## CoNi3B4 (cobalt nickel boride) [Pm]
RPA@r2SCAN results
energy relative to the composition-weighted average of CoB and NiB in their Pnma forms: 1.470 meV per atom

## Ti2Pt3Zn2 intermetallic [R-3m]
r2SCAN+SOC results
V/N: 16 Å^3/atom

## ordered Ge3.5Si2.5C [R3m], Sn_Ge (site 7 of 7), substitution level 1/21
GAM results
remark: doubtful: it includes the strain energy of another functional's geometry
substitutional energy: 0.9 eV

## Nb3B2 (niobium boride) [P4/mbm], Ga_B, substitution level 1/12
SCAN+rVV10 results
remark: doubtful: it includes the strain energy of another functional's geometry
substitutional energy: 1.5 eV

## SrNi2Ga2 intermetallic [I4/mmm], (1 0 0) slab, 12.4 Å thick
N12 results
density of electronic states g(E) within roughly 0.2 eV on either side of the Fermi level: 0.614 states/eV per atom

## Ti3In2Se6 (titanium indium selenide) [C2/m]
LDA results
density of electronic states g(E) within roughly 0.4 eV on either side of the Fermi level: 0.584 states/eV per atom

## (1 1 0)-oriented Hf3SiN surface [Cmcm], 12.9 Å thick
PET-MAD-S 1.6 (machine-learned potential) results
γ_surf: 2.4 J/m^2

## Hf6N5 (hafnium nitride) [C2/m], H_i×, nitrogen-rich, 33 atoms/cell
r2SCAN-L results
remark: doubtful: it includes the strain energy of another functional's geometry
E_f: -0.2 eV

## (1 1 0)-oriented Ca3SiO4Br2 surface [P-1], 8.8 Å thick
HSE06 results
calculated energy gap: 4.9 eV

## CaPdCd intermetallic [Pnma], (0 0 1) slab, 8.4 Å thick
HSEsol results
remark: doubtful
density of electronic states g(E) within roughly 0.2 eV on either side of the Fermi level: 0.440 states/eV per atom

## ordered PbS0.25Se0.75 [Pmm2]
LDA results
calculated HOMO-LUMO energy gap ΔE_HL: 0.150 eV

## Hf2Co2In intermetallic [P4/mbm], (1 0 0) slab, 10.6 Å thick
r²SCAN results
density of electronic states g(E) within roughly 0.2 eV on either side of the Fermi level: 0.638 states/eV per atom

## W4Mo4Cr [Fmmm], (010) surface, 14.0 Å film
PBEsol results
γ_surf: 3.6 J/m^2

## CFTS [P-42m]
MACE-MPA-0 (machine-learned potential) results
V/N: 20 Å^3/atom
measured: volume 19.84 Å³/atom (diffraction)

## V2MoSi (vanadium molybdenum silicide) [Ama2], (1 1 0) slab, 5.8 Å thick
r2SCAN+D3(BJ) results
remark: doubtful: it includes the strain energy of another functional's geometry
γ_surf: 3.4 J/m^2

## PuOsB4 (plutonium osmium boride) [Cmmm]
HSE06 results
remark: not the ground state
density of electronic states g(E) within roughly 0.4 eV on either side of the Fermi level: 0.117 states/eV per atom
electron spin polarization in an energy window around E_F: 21.49 %
maximum local spin moment: 4.422 Bohr magnetons

## (1 1 0)-oriented silver aluminate surface [I-42d], 7.0 Å thick
PBEsol results
electron affinity (EA): 4.7 eV

## Hf3CoGa3 [C2/m], (001) surface, 12.4 Å film
BEEF-vdW results
electron work function: 4.3 eV

## zinc-blende cadmium sulfide [F-43m], Cd-site vanadium, substitution level 1/16
HSE06 results
remark: doubtful: it includes the strain energy of another functional's geometry
substitutional energy: -0.1 eV

## ScGa3Al2N6 (scandium gallium aluminum nitride) [R3], v_Al× (site 1 of 2), relative to the pure elements, supercell of 48 atoms
PBEsol results
E_f: 9.4 eV

## TaMnFe2Co4As4 [Pm]
r²SCAN results
net magnetization: 1.0 μB per atom

## ordered PtSe0.25S1.75 [Pm]
PET-OMAD-S (machine-learned potential) results
remark: doubtful: it includes the strain energy of another functional's geometry
energy relative to the composition-weighted average of PtS2 and PtSe2 in their R-3m forms: 2.847 meV per atom

## CrFeIr2 intermetallic [Pmm2], Mo_Cr, substitution level 1/8
r²SCAN results
remark: doubtful
density of electronic states g(E) within roughly 0.4 eV on either side of the Fermi level: 0.721 states/eV per atom
electron spin polarization in an energy window around E_F: -14.37 %
total spin magnetic moment of the cell: 9.171 Bohr magnetons
maximum local spin moment: 3.093 Bohr magnetons

## La3FeAl3Si2 (lanthanum iron aluminum silicide) [P-62m], (10-10) slab, 12.2 Å thick
PBEsol results
γ_surf: 1.1 J/m^2